Computed values

We ran DFT-PBE on ordered Ba0.8Sr0.2 (space group I4/m) and found that its volume is 55 Å³ per atom.

We ran HSE03 on the (010) surface of Nb2WVO8 (space group Cmm2) (6.8 Å film) (remark: not the ground state) and found that its largest spin moment on one atom is 1.665 μB.

When a (11-20)-oriented surface of MnFe2Co (space group P3m1) (7.3 Å thick layer) is calculated with DFT-PBEsol (remark: doubtful), the work function is 4.5 eV.

We ran DFT (LDA) on the (11-20) surface of Al2PAs (space group R3m) (7.9 Å film) and found that its ionization potential is 5.7 eV.

We ran DFT (LDA) on a neutral O self-interstitial in Zn3InAlO6 (space group R3m) (33 atoms per supercell, pure elements as reference) (remark: doubtful: it includes the strain energy of another functional's geometry) and found that its defect formation energy is 1.1 eV.

When Ca4PSbO (space group I4mm) is calculated with DFT-PBEsol, the computed widest gap near the Fermi level is 1.079 eV and the computed gap between filled and empty levels is 1.079 eV.

When Mg3HgZn4S8 (space group R3m) is calculated with PET-OMAD-S (machine-learned potential), the shear modulus (Hill average) is 23.06 GPa, the Young's modulus (Hill average) is 61.85 GPa, the elastic constant C11 is 100.9 GPa, the elastic constant C12 is 47.02 GPa, the elastic constant C13 is 43.14 GPa and the elastic constant C33 is 115.2 GPa.

When orthorhombic NaO4Cl (space group Cmcm) is calculated with DFT-PBE, the volume is 14 Å³ per atom. When it is measured, the volume is 13.58 Å³/atom (diffraction).